{"compound": "AgMnInSe3", "space_group": "P1, No. 1", "method": "DFT-r2SCAN", "remark": "doubtful", "hole mass (harmonic mean over directions) [m_e]": 1.000}
{"compound": "NbRu5Si4", "space_group": "P4/mmm", "method": "PBEsol+SOC", "remark": "doubtful", "density of states within about 0.2 eV of the Fermi level [states/eV per atom]": 0.357}
{"compound": "Mn2PtGe", "space_group": "P4/mmm, No. 123", "method": "WC", "remark": "doubtful: it includes the strain energy of another functional's geometry", "formation energy [eV per atom]": -0.14}
{"compound": "Ta3Nb3S4", "space_group": "Amm2, No. 38", "method": "vdW-DF2", "formation energy [eV per atom]": -0.68}
{"compound": "KTlInTaSe4", "space_group": "I222, No. 23", "method": "TM", "formation energy [eV per atom]": -0.71}
{"compound": "KLi2PS4", "space_group": "I-42m", "method": "DFT-HSE06", "lowest optical phonon at the zone centre (negative if imaginary) [cm⁻¹]": 86.59}
{"compound": "YWN3", "space_group": "Ama2, No. 40", "method": "DFT-HSE06", "calculated band gap [eV]": 2.49}
{"compound": "Mn2Fe4Al3In3", "space_group": "I4/mmm, No. 139", "method": "DFT-PBEsol", "density of states within about 0.4 eV of the Fermi level [states/eV per atom]": 1.033, "spin polarisation near the Fermi level [%]": -59.20, "shear modulus (Hill average) [GPa]": 31.33, "Young's modulus (Hill average) [GPa]": 85.02, "highest zone-centre vibration of the computed cell [cm⁻¹]": 304.7, "largest spin moment on one atom [μB]": 2.574}
{"compound": "wurtzite GaP", "system": "+0.75% biaxial strain in the (10-10) plane", "method": "DFT-PBEsol", "energy relative to the unstrained cell [meV/atom]": 1.295, "mean in-plane stress, positive in tension [GPa]": 1.363}
{"compound": "Hf2Zr4BC3", "space_group": "C2", "method": "DFT-PBEsol", "remark": "doubtful: it relaxed to a cell whose proportions differ from the given one's by over 8%", "formation energy [eV per atom]": -0.69}
{"compound": "Ga3BP3As", "space_group": "Amm2, No. 38", "system": "on the lattice of Ga3BP3Sb", "method": "DFT-HSE06", "calculated band gap [eV]": 1.55}
{"compound": "L12 Pt3Sn", "system": "-0.5% biaxial strain in the (111) plane", "method": "HISS+SOC", "calculated band gap [eV]": 0.00}
{"compound": "Ba2AuIn3", "space_group": "Cm, No. 8", "system": "-1.5% biaxial strain in the (001) plane", "method": "DFT-r2SCAN", "volume [Å³ per atom]": 30.6}
{"compound": "Cs2OsO2F4", "space_group": "C2/m, No. 12", "system": "+1.2% uniaxial strain along [001]", "method": "SevenNet-l3i5 (machine-learned potential)", "volume [Å³ per atom]": 20.2}
{"compound": "Ga4Al3PAs6", "space_group": "R3m, No. 160", "system": "+3% uniaxial strain along [0001]", "method": "DFT-HSE06", "calculated band gap [eV]": 1.58}
{"compound": "Ti6MoSn", "space_group": "Pm-3, No. 200", "method": "PET-MAD-S 1.6 (machine-learned potential)", "remark": "without LO-TO splitting", "highest zone-center phonon [cm⁻¹]": 294}
{"compound": "Li2Zn2AsP", "space_group": "Cm", "system": "+1.2% uniaxial strain along [100]", "method": "DFT-r2SCAN", "lowest optical phonon at the zone centre (negative if imaginary) [cm⁻¹]": 88.87, "mean electronic relative permittivity": 10.69, "long-wavelength refractive index (mean over directions)": 3.269}
{"compound": "BaAuGaSn2", "space_group": "I4mm, No. 107", "method": "PET-OMat-S (machine-learned potential)", "shear modulus (Hill average) [GPa]": 20.00, "Young's modulus (Hill average) [GPa]": 52.85, "elastic constant C11 [GPa]": 64.48, "elastic constant C12 [GPa]": 39.96, "elastic constant C13 [GPa]": 41.17, "elastic constant C33 [GPa]": 70.88}
{"compound": "Ti4Ru", "space_group": "I4/m", "method": "vdW-DF-cx", "volume [Å³ per atom]": 15.7}
{"compound": "Al3P2Sb", "space_group": "Cm, No. 8", "system": "on the lattice of Ga3P2Sb", "method": "DFT-PBEsol", "lowest optical phonon at the zone centre (negative if imaginary) [cm⁻¹]": 49.12}
{"compound": "InTaTe4", "space_group": "P2/c, No. 13", "method": "DFT-r2SCAN", "density [g/cm³]": 7.077, "mean distance to the nearest neighbour [Å]": 2.768, "lattice constant a [Å]": 6.331, "lattice constant b [Å]": 8.439, "lattice constant c [Å]": 7.088, "β of the conventional cell [°]": 92.61}
{"compound": "fcc Al", "method": "DFT-r2SCAN", "density of states within about 0.2 eV of the Fermi level [states/eV per atom]": 0.351, "mean Fermi velocity [10⁵ m/s]": 15.38, "Drude plasma energy (mean over directions) [eV]": 12.39, "resistivity times mean free path, ρλ (mean over directions) [10⁻¹⁶ Ω m²]": 5.251, "observed": "plasma energy 15.2 eV (from fit of measured dielectric function to free-electron model, optical), product of resistivity and mean free path 7.6 10⁻¹⁶ Ω m² (single crystal, by Fuchs' model, residual resistivity against thickness)"}
{"compound": "Co8B3C", "space_group": "P422, No. 89", "method": "DFT-r2SCAN", "remark": "doubtful", "formation energy [eV per atom]": -0.02}
{"compound": "MoNi3", "space_group": "Pmmm, No. 47", "method": "DFT-r2SCAN", "density of states within about 0.2 eV of the Fermi level [states/eV per atom]": 0.983, "mean Fermi velocity [10⁵ m/s]": 3.052, "Drude plasma energy (mean over directions) [eV]": 5.381, "resistivity times mean free path, ρλ (mean over directions) [10⁻¹⁶ Ω m²]": 7.312, "energy relative to the I4/mmm structure [meV/atom]": 64.63}
{"compound": "Li2Mg2AlGaO6", "space_group": "C2, No. 5", "method": "DFT-PBEsol", "volume [Å³ per atom]": 8.6}
{"compound": "Ga3PAs2", "space_group": "P3m1, No. 156", "method": "SCAN", "calculated band gap [eV]": 1.07}
{"compound": "Mg4Si3GeN8", "space_group": "P1, No. 1", "system": "+2.4% uniaxial strain along [010], other dimensions held", "method": "PBE0", "calculated smallest direct gap [eV]": 5.979}
{"compound": "Pt5Au", "space_group": "P4/mmm, No. 123", "system": "at 15 GPa", "method": "DFT-HSE06", "density of states within about 0.2 eV of the Fermi level [states/eV per atom]": 0.653}
{"compound": "Cd3Zn2SeTe4", "space_group": "I-4m2, No. 119", "method": "DFT-PBEsol", "electron effective mass [electron masses]": 0.06}
{"compound": "In5PAsSb3", "space_group": "Imm2, No. 44", "method": "PET-OMAD-S (machine-learned potential)", "elastic Debye temperature [K]": 204.4}
{"compound": "NaLiCdO2", "space_group": "C2/m", "method": "DFT-HSE06", "lowest optical phonon at the zone centre (negative if imaginary) [cm⁻¹]": 52.47}
{"compound": "Hf3Ru2Co", "space_group": "P4/mmm, No. 123", "method": "PET-OMat-S (machine-learned potential)", "volume [Å³ per atom]": 16.6}